Simulation summary

Formula, Space group, System, measured, Method, Result
Li5HF4, R-3m, +3% biaxial strain in the (0001) plane, -, HSE06 hybrid DFT, electron band mass 0.72 m0
BaAl4, I4/mmm, -0.75% biaxial strain in the (001) plane, -, GGA-PBEsol, V/N 23 Å^3/atom
Sr2HfTiO6, P4/mmm, -, -, mBEEF, V/N 13 Å^3/atom
ScPt2Ga7, I4/mmm, "+2.4% biaxial strain in the (110) plane, other dimensions held", -, r2SCAN meta-GGA, mean density of states in a window of roughly ±0.2 eV centred on EF 0.264 states/eV per atom; mean in-plane stress (negative in compression) 5.297 GPa
Au2TlInS4, P222_1, -, -, PET-MAD-S 1.6 (machine-learned potential), heat of formation -0.3 eV per atom
NaScSe2, P3m1, -, -, PET-OMat-S (machine-learned potential), V/N 26 Å^3/atom
SrAu2, P6/mmm, -, -, PET-OMat-S (machine-learned potential), G_Hill 14.25 GPa; E_VRH 38.72 GPa; C11 95.54 GPa; C12 72.53 GPa; C13 29.77 GPa; C33 37.50 GPa
NbGe2O6, P-31m, -, -, GGA-PBEsol, mean density of states in a window of roughly ±0.2 eV centred on EF 0.329 states/eV per atom
Ba3W2O9, R-3m, -, Ba3W2O9 (R-3c): volume 14.80 Å³/atom (diffraction), PET-OMat-S (machine-learned potential), V/N 15 Å^3/atom
Hf2TiSe6, R-3, -, -, rev-vdW-DF2, heat of formation -1.3 eV per atom
Ru3Ga2B2, Cmmm, +3.6% uniaxial strain along [001], -, HSE06 hybrid DFT, calculated bandgap 0.0 eV
LiZrRhPb, F-43m, -, -, revTPSS, electron band mass 2.37 m0